Within HSE06@PBE, Al2Ga2SiO8 (C2/m, #12) is found to have a calculated E_g of 5.56 eV.

Ta2O5 (Pmmn) was studied in PBE, where its hole conductivity effective mass (directional harmonic mean) equals 2.308 m_e.

Within PBEsol, NiFe4Mn3 (C2/m, #12) is found to have a magnetic moment of 1.59 Bohr magnetons per atom.

Within PBEsol, orthorhombic HfSrO3 (Pnma, #62) is found to have a calculated E_g of 4.18 eV. Experimentally, HfSrO3 (Pnma) has a band gap of 6.1 eV (film, spectroscopic ellipsometry).

Within PBEsol, VAg3O4 (P-1, #2) (+2% (001) biaxial strain) (remark: doubtful: it relaxed to a cell whose proportions differ from the given one's by over 8%) is found to have a CBM effective mass of 1.27 m_e.

Within PBE+D3(BJ), VSeTe (R3m, #160) is found to have an average DOS within approximately ±0.2 eV of the Fermi level of 0.427 states/eV per atom, a mean Fermi speed of 2.316 10⁵ m/s, a spin polarisation near the Fermi level of -36.44 % and a maximum atom-resolved spin moment of 0.761 Bohr magnetons.

Na2HPO4 (P21, #4) was studied in HSE06@PBE, where its calculated minimum direct energy gap equals 6.900 eV.

InGa5P6 (Cm) was studied in PET-MAD-S 1.6 (machine-learned potential) (remark: without LO-TO splitting), where its ω_max(Γ) equals 378 1/cm.